First-principles data

Sc$_{6}$GaN$_{7}$ [R-3m] was studied in PET-OMAD-S (machine-learned potential), where its bulk modulus equals 192 GPa.
Within HSE06 hybrid DFT, wurtzite AlN [P6$_{3}$mc] is found to have a calculated band gap of 5.55 eV. When it is measured, the band gap is 6.2 eV (2H, direct).
Pb$_{2}$TaSnO$_{6}$ [P4/mmm] was studied in DFT (PBE), where its formation energy equals -1.71 eV/atom.
Within rev-vdW-DF2, BaCaTi2O6 [P4/mmm] is found to have a mean electron effective mass of 0.55 m_e.
Within rev-vdW-DF2, Mn2PBr [R3m] (at 6 GPa) is found to have a density of states within about 0.2 eV of the Fermi level of 0.584 states/eV per atom, a mean Fermi velocity of 2.174 10⁵ m/s, a spin polarisation near the Fermi level of -9.85 % and a largest spin moment on one atom of 3.204 μB.
InGa3AlSb5 [Imm2] (+1.2% biaxial strain in the (001) plane) was studied in DFT (PBE), where its longest distance from In to its first shell of neighbours equals 2.841 Å and its strain normal to the (001) plane equals -1.153 %.
Within PET-OMat-S (machine-learned potential), Mg2Si [Fm-3m] is found to have a volume of 21.5 Å³/atom. When Mg2Si (Fm-3m) is measured, the volume is 21.22 Å³/atom (diffraction).
BaPdNiAs$_{2}$ [I-4m2] (biaxial ε$_{∥}$ = -0.5%, (110) plane) was studied in DFT (PBEsol), where its strain normal to the (110) plane equals 0.594 %.
A sheet of CdNi2Br6 (+1% uniaxial strain in its plane, at right angles to a shortest lattice vector) was studied in DFT (PBEsol), where its net magnetic moment equals 0.44 μB/atom.
Within DFT (PBEsol), Ba$_{2}$ZrSnO$_{6}$ [P4/mmm] is found to have a lattice constant a of 4.175 Å, a lattice constant c of 8.278 Å, a density of 6.683 g/cm³, a mean distance to the nearest neighbour of 2.243 Å, a shortest distance from O to its first shell of neighbours of 2.051 Å and a longest distance from O to its first shell of neighbours of 2.088 Å.
ErNbInC [P6$_{3}$mc] was studied in SevenNet-0 (machine-learned potential) (remark: without LO-TO splitting), where its highest zone-center phonon frequency equals 465 cm-1.
Within SevenNet-0 (machine-learned potential), YRu$_{2}$ [P6$_{3}$/mmc] is found to have a formation energy of -0.32 eV/atom.